Calculated properties

| Formula | Space group | System | Method | Result | measured |
|---|---|---|---|---|---|
| CdI2-type hafnium(IV) selenide | - | ε_[1$\bar{1}$00] = -1.6%, uniaxial | DD-PBE0 | calculated band-gap energy 0.82 eV | unstrained HfSe2 (1T octahedral layered, P-3m1): band gap = 1.13 eV |
| RbKAuAs | P2$_1$/m | (010) in-plane biaxial strain of -2.25% | DFT (r2SCAN) | lattice parameter a 6.092 Å; b-axis length 6.531 Å; lattice constant c 6.417 Å; crystallographic density D$_x$ 5.382 g/cm³; ⟨d$_{NN}$⟩ 2.932 Å; shortest bond length from Rb to its first coordination sphere 3.422 Å | - |
| B20 PtAl | P2$_1$3 | +1.6% biaxial strain in (111), no Poisson relaxation | EAM (force field) | frequency of the lowest Γ-point optical mode (negative values denote imaginary frequencies) 40.18 cm⁻¹ | - |
| TiZr$_2$S$_3$Se$_3$ | P3m1 | - | rVV10 | volume per atom 23.4 Å³/atom | - |
| CGe$_3$Si | Imm2 | - | DFT (r2SCAN) | frequency of the lowest Γ-point optical mode (negative values denote imaginary frequencies) 72.25 cm⁻¹ | - |
| Zn$_2$HgSeTe$_2$ | Cm | - | hybrid DFT (HSE06) | enthalpy of formation -0.55 eV/atom | - |
| Au$_2$RuBr$_6$ | R$\bar{3}$ | - | r2SCAN+rVV10 | enthalpy of formation -0.36 eV/atom | - |
| Tl2BaSn2Te4 | C2/m | +1.5% uniaxial strain along [010] | DFT (PBEsol) | elastic strain energy 0.921 meV/atom; uniaxial stress (tension positive) 0.562 GPa | - |
| indium orthovanadate | Cmcm | - | DFT (r2SCAN) | G$_{VRH}$ 45.73 GPa; modulus of elasticity (Hill average) 116.9 GPa; Poisson's ratio ν$_H$ in the Hill approximation 0.278; polycrystalline longitudinal elastic wave velocity v$_l$ 5.643 km s⁻¹; aggregate shear-wave velocity V$_S$ 3.128 km s⁻¹; Debye temperature from elastic constants 434.6 K | - |
| TiIrRuCu | Pmmm | - | DFT (r2SCAN) | enthalpy of formation -0.40 eV/atom | - |
| Ca$_3$AgSn$_2$ | P4/mmm | - | DFT (PBEsol) | bulk modulus B 43 GPa | - |
| BeZnSnPbAs4 | I-4 | - | BEEF-vdW | calculated band-gap energy 0.00 eV | - |